{"formula": "trigonal ZnS2O6F2", "sg": "P-3, no. 147", "xc": "the RPA on parting layers (on PBEsol's orbitals, with r²SCAN+rVV10's spacing and relaxation)", "exfoliation energy in the random phase approximation [meV/Å²]": 7.0}
{"formula": "monoclinic In23Se28", "sg": "Cm, no. 8", "xc": "r²SCAN+rVV10", "magnetization M [Bohr magnetons per atom]": 0.00}
{"formula": "trigonal RbVMo2O8", "sg": "P-3m1, no. 164", "xc": "r²SCAN+U", "formation energy from the elements [eV per atom]": -2.17}
{"formula": "monoclinic CuAlO(AsO4)", "sg": "P2_1/c, no. 14", "xc": "r2SCAN meta-GGA", "mean atomic volume [Å^3/atom]": 13.0, "lab value": "volume = 12.97 Å³/atom (diffraction)"}
{"formula": "Bi2Te3-type diindium tritelluride (0001)", "xc": "r²SCAN+rVV10", "surface energy σ [J m-2]": 0.18}
{"formula": "Ta5B6", "sg": "Cmmm", "xc": "DFT (PBEsol)", "bulk modulus K [GPa]": 308}
{"formula": "tetragonal KBe4P3", "sg": "P4/mmm, no. 123", "xc": "r2SCAN meta-GGA", "mean atomic volume [Å^3/atom]": 15.7}
{"formula": "Ba24Hf5VO36", "sg": "P-1", "xc": "r2SCAN meta-GGA", "mean atomic volume [Å^3/atom]": 18.1}